Calculated properties

monoclinic In₄GaAlN₆ (space group Cm, no. 8) (-3.6% [100] uniaxial strain, lateral dimensions fixed) was studied in HSE06@PBE, where its calculated band gap equals 1.68 eV. Within DFT (PBE), NaH2OCl (space group Cmcm) (at 4.5 GPa) is found to have a calculated band gap of 5.71 eV. As measured, HfNiSn (F-43m) has a band gap of 0.22 eV (half-Heusler, approximate, undoped). Within GW (G₀W₀@PBEsol), HfNiSn half-Heusler is found to have a calculated band gap of 0.86 eV. In the lab, CuGa0.5Al0.5O2 (alloy, R-3m) shows a band gap of 2.84 eV (optical absorption). monoclinic ordered CuGa₀.₅Al₀.₅O₂ (space group P2/m, no. 10) was studied in r2SCAN meta-GGA, where its calculated band gap equals 1.77 eV. hexagonal Mg₃Au (space group P6₃/mmc, no. 194) (under biaxial strain of -1.6% in the (0001) plane) was studied in DFT (PBE), where its calculated band gap equals 0.00 eV. Within r2SCAN meta-GGA, monoclinic Cu₃PS₄ (space group Pm, no. 6) (under biaxial strain of -1.6% in the (001) plane) is found to have a calculated band gap of 0.00 eV. TiWO2 (space group P-6) was studied in DFT-LDA, where its calculated band gap equals 0.00 eV. When Li2GeO3 (Cmc21) is measured, the optical gap is 6.0 eV. Within DFT (PBE), Li2GeO3 (space group Cmc21) is found to have a calculated band gap of 3.74 eV. Within DFT (PBEsol), tetragonal GeBiSbS₄ (space group I4̄m2, no. 119) (at 4 GPa) is found to have a calculated band gap of 0.00 eV. SnGeO4 (space group Cmmm) (+1% biaxial strain in the (001) plane) was studied in GW (G₀W₀@PBE), where its calculated band gap equals 2.50 eV. Within HSE03, trigonal ScGa₂N₃ (space group P3m1, no. 156) is found to have a calculated band gap of 3.37 eV. Experimentally, WMoS4 (alloy, P63/mmc) has a band gap of 1.4 eV (photoluminescence at ambient conditions). Within GW (G₀W₀@LDA), WMoS4 (space group P-6m2) is found to have a calculated band gap of 1.28 eV. Within DFT (PBE), orthorhombic ordered Nb₀.₅Ta₀.₅ZrSi₂ (space group Pmmm, no. 47) (in the NbTaV₂Si₄ lattice) is found to have a calculated band gap of 0.00 eV. Within HSE06 hybrid DFT, monoclinic YSc₄InN₆ (space group C2, no. 5) is found to have a calculated band gap of 1.83 eV. As measured, GeTe (R3m) has an optical gap of 0.8 eV (crystalline, approximate absorption edge, probably Burstein-shifted above the true gap). Within DFT (PBEsol), α-GeTe (space group R3m, no. 160) is found to have a calculated band gap of 0.38 eV. rhombohedral InGa₃Al₂N₆ (space group R3, no. 146) (under biaxial strain of +1.5% in the (0001) plane) was studied in DFT-LDA, where its calculated band gap equals 1.82 eV. tetragonal MnFeNi₆ (space group P4/mmm, no. 123) (under biaxial strain of -2.25% in the (110) plane) was studied in r2SCAN meta-GGA, where its calculated band gap equals 0.00 eV. Pt4Au3 (space group R3m) (+3% uniaxial strain along [0001], other dimensions held) was studied in DFT-LDA, where its calculated band gap equals 0.00 eV. Within GW (G₀W₀@PBE), InGaSe2 (space group P63mc) (-1.5% biaxial strain in the (0001) plane) is found to have a calculated band gap of 1.56 eV. Measurements on RbH (Fm-3m) find a band gap of 4.91 eV (powder, optical transmission). Within GW (G₀W₀@PBE), rocksalt RbH is found to have a calculated band gap of 5.22 eV. Within PBE+SOC, a two-dimensional (2D) nanosheet of WSSe (biaxial strain ε∥ = -0.8%) is found to have a calculated band gap of 1.45 eV. orthorhombic PdPtGe (space group Amm2, no. 38) ([010]–[001] shear strain: +3.6%) was studied in LAK, where its calculated band gap equals 0.00 eV. hexagonal InAlO₃ (space group P6₃/mmc, no. 194) (at 4.5 GPa) was studied in DFT (PBE), where its calculated band gap equals 2.54 eV. Within DFT (PBE), NaAgSe (space group P4/nmm) (-0.75% biaxial strain in the (001) plane) is found to have a calculated band gap of 0.15 eV.